Compound & Space group & Case & experiment & Functional & Remark & Result \\
\hline
ZrYO$_2$N & Ibca, no. 73 & - & - & r2SCAN & - & calculated least direct gap 2.82 eV \\
PN & Pca2$_1$, no. 29 & NSP calculation & - & r²SCAN+rVV10 & - & volume 13.9 Å³/atom \\
Ca4C3 & I-4m2 & - & - & r2SCAN & - & density 1.85 g/cm³; energy above competing phases 269 meV/atom; cohesive energy 4.38 eV/atom \\
Be$_5$Zn$_7$Si$_6$O$_{24}$ & P1, no. 1 & - & - & HSE06 & - & calculated band gap 5.71 eV \\
BaYZrPdAu & I4/mmm & - & - & r2SCAN & - & density 6.96 g/cm³; energy above competing phases 45 meV/atom; cohesive energy 4.52 eV/atom; states at Fermi level 0.62 per eV per atom \\
VMnCuSe$_4$ & I222, no. 23 & - & - & r²SCAN+rVV10 & - & volume 24.4 Å³/atom \\
BiAtO$_2$ & R$\bar{3}$m, no. 166 & - & - & r2SCAN & - & net magnetic moment 0.00 μB/atom \\
BiPb$_2$TlO$_4$ & Pmn2$_1$, no. 31 & - & - & r²SCAN+rVV10 & - & bulk modulus 27 GPa \\
MnCs$_4$Cl$_6$ (12$\bar{3}$2) surface & R$\bar{3}$c, no. 167 & - & - & r²SCAN+U+rVV10 & - & surface energy 0.27 J/m2 \\
Mo$_2$SrO$_7$ & P1, no. 1 & - & - & r2SCAN & - & density 4.52 g/cm³; energy above competing phases 31 meV/atom; cohesive energy 5.75 eV/atom; states at Fermi level 0.06 per eV per atom \\
Mn$_5$SiO$_{12}$ (010) surface & Cmmm, no. 65 & - & - & r²SCAN+U & - & work function 7.56 eV \\
CdTeO$_2$F$_2$ & Cmcm, no. 63 & - & - & r2SCAN & - & volume 15.4 Å³/atom \\
Fe$_{12}$Mo$_2$Ti$_3$Y & P$\bar{6}$2m, no. 189 & - & - & r2SCAN & - & bulk modulus 145 GPa \\
SiTe$_2$ & Ibam, no. 72 & - & - & rev-vdW-DF2 & - & formation energy 0.03 eV/atom \\
LaVMn2 & P4/nmm & - & - & r2SCAN & the magnetic order is undecided & net magnetic moment 0.27 μB/atom \\
TiY$_3$O$_6$ & R$\bar{3}$, no. 148 & - & - & r²SCAN+U & - & volume 13.8 Å³/atom \\
Sc2V9O12 & P-3m1 & - & - & r²SCAN+U & - & volume 10.6 Å³/atom \\
InSc$_2$N$_3$ & P$\bar{3}$m1, no. 164 & NSP calculation & - & r2SCAN & - & formation energy -1.40 eV/atom \\
VPtO$_2$ & Cmc2$_1$, no. 36 & - & - & r²SCAN+U & the magnetic order is undecided & net magnetic moment 0.27 μB/atom \\
CaNiN2 & Pccm & - & - & r2SCAN & - & volume 18.1 Å³/atom \\
Cr$_2$CuO$_4$ & I4$_1$/amd, no. 141 & - & volume = 10.13 Å³/atom (295 K, diffraction) & r²SCAN+U & - & volume 10.2 Å³/atom \\
MoCoSrN$_3$ & P2$_1$, no. 4 & - & - & r2SCAN & - & formation energy -0.57 eV/atom \\
Mo7Si5 & Pm & - & - & the learned potential PET-MAD, at its own relaxed structure and not DFT's & - & volume in a learned potential, at its own relaxed structure 14.61 Å³ per atom; formation energy in a learned potential, at its own relaxed structures -0.160 eV per atom; energy above rivals in a learned potential, at its own relaxed structures 250 meV per atom \\
Sn$_2$Au$_2$ThCa & P$\bar{4}$m2, no. 115 & - & - & HSE06 & - & calculated least direct gap 0.48 eV \\
TiMo6Se8 & R-3 & - & - & r2SCAN & - & density 6.97 g/cm³; energy above competing phases 71 meV/atom; cohesive energy 4.56 eV/atom; states at Fermi level 0.29 per eV per atom \\
NiZnSrO$_3$ & P4/mmm, no. 123 & - & - & r²SCAN+U & - & formation energy -1.69 eV/atom \\
HfGaSbO$_6$ & P2$_1$/c, no. 14 & - & - & r²SCAN+rVV10 & - & net magnetic moment 0.00 μB/atom \\
Pd$_2$Ni$_3$ & R$\bar{3}$m, no. 166 & - & - & r2SCAN & - & net magnetic moment 0.62 μB/atom \\
LaNi$_2$O$_5$N & P2$_1$, no. 4 & - & - & r²SCAN+U & - & volume 11.8 Å³/atom \\
PtY$_2$P$_2$S & P2$_1$/m, no. 11 & - & - & r²SCAN+rVV10 & - & formation energy -1.53 eV/atom \\
Ti3Cr3Ge2Si & P-62m & (20-21) surface & - & r2SCAN & - & surface energy 2.09 J/m2 \\
FeS$_2$ (114) surface & I$\bar{4}$2d, no. 122 & - & - & r²SCAN+rVV10 & - & surface energy 0.20 J/m2 \\